Calculated properties

monoclinic CaZnTeO5 (C2/c, no. 15) | SevenNet-0 (machine-learned potential) | mean atomic volume 14 Å³/atom
tetragonal Ge2SSe (I41/amd, no. 141), under 2 GPa | r2SCAN+SOC | mean atomic volume 20 Å³/atom
wurtzite ZnTe, +2% equibiaxial strain in (11-20) | bond-order (force field) | mean atomic volume 28 Å³/atom [observed: unstrained ZnTe (P63mc): volume 27.59 Å³/atom (diffraction)]
tetragonal Ta4CoSi (I422, no. 97) | r²SCAN | mean atomic volume 16 Å³/atom
MgGeN2 (P3m1) | LDA | mean atomic volume 12 Å³/atom
monoclinic AgCdAlTe3 (Cm, no. 8) | r²SCAN | mean atomic volume 32 Å³/atom
orthorhombic Ag5Pt (Pmmm, no. 47) | EAM (force field) | mean atomic volume 16 Å³/atom
tetragonal GaSb2O4Br (P4/mmm, no. 123) | HSE06 | mean atomic volume 15 Å³/atom
SrSc2O4 (Pnma) | HSE12s | mean atomic volume 12 Å³/atom
ZrAgAu4 (F-43m) | MACE-MPA-0 (machine-learned potential) | mean atomic volume 19 Å³/atom
tetragonal NiAu3 (P4/mmm, no. 123) | HSE12s | mean atomic volume 16 Å³/atom
trigonal In3PSb2 (P3m1, no. 156) | PBEsol | mean atomic volume 31 Å³/atom
orthorhombic LaAgGa2Al (Imm2, no. 44) | BEEF-vdW | mean atomic volume 21 Å³/atom
hexagonal NbIrZn (P-6m2, no. 187) | revTPSS | mean atomic volume 15 Å³/atom
YPtZnAl2 (I4mm) | HSE06 | mean atomic volume 19 Å³/atom
orthorhombic La4Pt2SiGe5 (Fmm2, no. 42) | PBEsol | mean atomic volume 22 Å³/atom
tetragonal Cu5SnSb (P4/mmm, no. 123) | r²SCAN | mean atomic volume 16 Å³/atom
orthorhombic PtAu (Pmma, no. 51) | PBEsol | mean atomic volume 16 Å³/atom
monoclinic ZrPt2Se5Te (Cm, no. 8) | HSE06+D3(BJ) | mean atomic volume 22 Å³/atom
orthorhombic Sb4Se3 (Pnma, no. 62) | rVV10 | mean atomic volume 33 Å³/atom
rhombohedral CuVN2 (R-3m, no. 166) | r2SCAN+D3(BJ)-ATM | mean atomic volume 9 Å³/atom
Ba2MgN6C6O6 (R-3) | HSE06 | mean atomic volume 12 Å³/atom [observed: volume 11.37 Å³/atom (153 K, diffraction)]
triclinic Sr2Al3Ga5S14 (P1, no. 1) | PBEsol | mean atomic volume 24 Å³/atom
tetragonal RbAuC2 (P42/mmc, no. 131) | TPSS | mean atomic volume 29 Å³/atom